Simulation summary

Task: estimate the PBE result for FePt [Pm-3m] (remark: not the ground state; without LO-TO splitting).
Answer: top optical phonon 160 cm⁻¹

Q: What does PBEsol give for rutile TiO₂ ((001) in-plane biaxial strain of +1.5%, no out-of-plane cell relaxation) (remark: without LO-TO splitting)?
A: The top optical phonon is 759 cm⁻¹.
In experiments on unstrained TiO2 (rutile, P42/mnm), the highest zone-centre phonon is 826 cm⁻¹ (Raman).

Task: estimate the PBE+D3(BJ) result for ZrSSe [P3m1, no. 156] (remark: without LO-TO splitting).
Answer: top optical phonon 309 cm⁻¹

Q: What does PBEsol give for ZrSiO4 [F-43m] (remark: without LO-TO splitting)?
A: The top optical phonon is 1045 cm⁻¹.
Experiment gives ZrSiO4 (zircon, tetragonal, I41/amd) a highest zone-centre phonon of 1008 cm⁻¹ (Raman spectroscopy).

Q: What does PBE give for orthorhombic ZnSiN₂ [Pna2₁, no. 33] (remark: without LO-TO splitting)?
A: The top optical phonon is 909 cm⁻¹.

Q: What does GFN1-xTB (tight binding) give for Ge₃Si [C2/m, no. 12] (remark: without LO-TO splitting)?
A: The top optical phonon is 384 cm⁻¹.

Task: estimate the PBE+D3(BJ) result for Al₂AsSb [P3m1, no. 156] (remark: without LO-TO splitting).
Answer: top optical phonon 360 cm⁻¹

Q: What does SevenNet-0 (machine-learned potential) give for the cadmium hafnium tin oxide Cd₂HfSnO₆ [R3, no. 146] (remark: without LO-TO splitting)?
A: The top optical phonon is 690 cm⁻¹.

Task: estimate the PET-MAD-S 1.6 (machine-learned potential) result for Ga3Al2N2Sb3 [Imm2] (remark: without LO-TO splitting).
Answer: top optical phonon 696 cm⁻¹

Task: estimate the PBEsol result for AgInAsCl [P3m1, no. 156] ((0001) in-plane biaxial strain of +2%, no out-of-plane cell relaxation) (remark: without LO-TO splitting).
Answer: top optical phonon 221 cm⁻¹

Q: What does PET-MAD-S 1.6 (machine-learned potential) give for RbBF₄ [P4/mbm, no. 127] (remark: without LO-TO splitting)?
A: The top optical phonon is 1314 cm⁻¹.

Task: estimate the GFN1-xTB (tight binding) result for alpha-Sn [Fd-3m] (+1.6% uniaxial strain along [001], other dimensions held) (remark: without LO-TO splitting).
Answer: top optical phonon 212 cm⁻¹
Measurements on Sn (alpha (diamond cubic), Fd-3m) find a highest zone-centre phonon of 196.7 cm⁻¹ (film, 300 K, Raman mapping).

Q: What does PBEsol give for the cesium titanium fluoride Cs₂TiF₆ [P-3m1, no. 164] (+1.5% (0001) biaxial strain) (remark: without LO-TO splitting)?
A: The top optical phonon is 574 cm⁻¹.

Q: What does MACE-MPA-0 (machine-learned potential) give for Si2GeO6 [C2] (+1.6% biaxial strain in the (010) plane) (remark: without LO-TO splitting)?
A: The top optical phonon is 1090 cm⁻¹.

Task: estimate the RPBE result for TiSi [Cmmm] (+4.5% biaxial strain in the (010) plane, other dimensions held) (remark: without LO-TO splitting).
Answer: top optical phonon 278 cm⁻¹

Task: estimate the PW91 result for Sr₃Hg intermetallic [Fm-3m, no. 225] (at the lattice parameters of Sr₃In) (remark: without LO-TO splitting).
Answer: top optical phonon 114 cm⁻¹